Computed values

crystal, symmetry, system, method, remark, result, experiment
Sn2TiSc3N2, P3m1, -, PET-OMat-S (machine-learned potential), -, volume 16 A^3/atom, -
red lead, Pbam, -, hybrid DFT (HSE06), -, volume 17 A^3/atom, "Pb3O4 (P42/mbc): volume 18.20 Å³/atom (293 K, diffraction)"
Ti6RuTeSe, P-6, -, DFT (PBEsol), -, average DOS within approximately ±0.2 eV of the Fermi level 1.036 states/eV per atom, -
Ag6Ge2O7, P21, +2% uniaxial strain along [001], HISS, -, calculated Eg^dir 2.157 eV, -
W3NbSe6Te2, P3m1, -, OFR2, doubtful: it includes the strain energy of another functional's geometry, formation enthalpy -0.5 eV/atom, -
Ga3ZnAu2, P42/mcm, -, PET-OMAD-S (machine-learned potential), -, formation enthalpy -0.2 eV/atom, -
Cu3CoSc4, P4/mmm, -2.4% biaxial strain in the (001) plane, hybrid DFT (HSE06), doubtful, largest local magnetic moment (spin contribution) 1.477 μB, -
ZnPd3O6, Cmmm, -1.5% uniaxial strain along [010], DFT (PBEsol), -, "median optical transition energy E_med 2.371 eV; strain energy 2.034 meV per atom; σ (uniaxial, tension positive) -3.809 GPa", -
Au5W, P-62m, -, MACE-MPA-0 (machine-learned potential), -, formation enthalpy 0.3 eV/atom, -
SnCaS3, Cmcm, -, r2SCAN+SOC, -, volume 22 A^3/atom, -
PdPt5Nb4, P4/mmm, -, DFT (PBEsol), -, formation enthalpy -0.6 eV/atom, -
GaMnAg2Se4, Fmm2, -, TM, -, calculated Eg 0.0 eV, -
CrCa3N3, Cmcm, -, DFT (r2SCAN), -, average DOS within approximately ±0.4 eV of the Fermi level 0.206 states/eV per atom; spin polarization near the Fermi level 59.64 %; largest local magnetic moment (spin contribution) 0.886 μB, -
CdKGeO3F, P-6m2, -, DFT (PBEsol), -, effective mass of electrons 0.29 m_e, -
VInBaF6, P3m1, spins 120° spiral, DFT (PBEsol), -, magnetization M 0.0 μB per atom, -
TiAl2MgO6, P-3m1, -, SevenNet-0 (machine-learned potential), -, volume 11 A^3/atom, -
rock-salt NbC, Fm-3m, -0.8% biaxial strain in the (110) plane, WC, -, average DOS within approximately ±0.2 eV of the Fermi level 0.365 states/eV per atom; mean Fermi speed 8.063 10⁵ m/s, -
RhCo6Al, P-6m2, -, PET-OMat-S (machine-learned potential), without LO-TO splitting, highest-frequency Γ mode without LO–TO splitting 331 cm⁻¹, -
Li4SiGeS6, Cm, +1.5% biaxial strain in the (001) plane, PET-MAD-S 1.6 (machine-learned potential), -, strain energy 2.224 meV per atom; average in-plane stress (tensile positive) 1.146 GPa, -
NiNbSi3, Cmmm, -, hybrid DFT (HSE06), -, calculated Eg 0.0 eV, -
TeS3O8, C2, -, hybrid DFT (HSE06), doubtful, effective mass of electrons 1.86 m_e, -
ScRbTe2, R-3m, -, PET-OMat-S (machine-learned potential), -, minimum optical phonon frequency ω_min at the Γ point (imaginary modes negative) 62.25 cm⁻¹, -
NaTaO3, Cmcm, -, hybrid DFT (HSE06), -, calculated Eg^dir 3.915 eV, "NaTaO3 (perovskite, Pnma): band gap 4.0 eV (approximate)"
SiO2, I41/amd, +0.5% uniaxial strain along [100], BKS (force field), -, volume 21 A^3/atom, unstrained SiO2 (P3221): volume 12.56 Å³/atom (diffraction)